Calculated properties

Compound, Symmetry, Case, Theory, Remark, V/N [Å3/atom], observed
orthorhombic tin monoxide, Pmn2_1, -, rev-vdW-DF2, -, 19.1, SnO (P4/nmm): volume 17.48 Å³/atom (diffraction)
tetragonal YSc2InN, P4/mmm, +1.5% isotropic strain within the (100) plane, r2SCAN, -, 19.8, -
MgHgZnSe3, P63mc, at 6 GPa, r2SCAN, -, 23.9, -
cubic MoZn6, Fm-3m, -, r2SCAN, -, 15.8, -
tetragonal Be8CoIrAl2, P-4m2, at a pressure of 6 GPa, PET-MAD-S 1.6 (machine-learned potential), -, 8.7, -
CrGa, P213, -, r2SCAN, not the ground state; doubtful, 13.2, CrGa (R-3m): volume 13.78 Å³/atom (diffraction)
tetragonal BaSrMnZn2As2O2, I4mm, -, PBEsol, -, 17.8, -
Tl2RuCl2Br4, C2/m, -1.5% biaxial strain in the (010) plane, SevenNet-l3i5 (machine-learned potential), -, 30.4, -
GeCN2, P63/mmc, -, mBEEF, -, 13.7, -
rhombohedral Cr2Hf2C3, R3m, -, r2SCAN, -, 11.4, -
Pb3CdSSe3, Imm2, +2% uniaxial strain along [100], r²SCAN+rVV10, -, 27.1, -
hexagonal LaAgPb, P6_3mc, -, r2SCAN, -, 27.6, -
tetragonal Pt5Pd, P4/mmm, -, HSE06, -, 15.1, -
TlMgSbBr6, P312, -, PBEsol, -, 33.9, -
Sc2PtCu2, I4/mmm, -, HSE06, -, 16.3, -
orthorhombic CaZn, Pnma, -, HSE06, -, 27.5, -
tetragonal La2Rh4PdBi3, P-4m2, -, MACE-MPA-0 (machine-learned potential), -, 22.5, -
tetragonal ordered Cd0.25Zn0.75Se, P-4m2, -, Stillinger-Weber (force field), -, 23.9, -
trigonal LaSnSbO6, P-31c, -, HSE06, -, 14.2, -
Li2SnF6, R3, -, HSEsol, -, 11.7, -
orthorhombic Zr3NbTi2Ge4, Amm2, -, r2SCAN, -, 17.9, -
tetragonal In2AlAs3, I4/mmm, -, PET-MAD-S 1.6 (machine-learned potential), -, 21.4, -
monoclinic HF3, P2_1/m, -, r²SCAN+D3(BJ), doubtful: it relaxed to a cell whose proportions differ from the given one's by over 8%, 11.0, -
Ir2Ga2Sn, P-3m1, -, HSE06, -, 17.1, -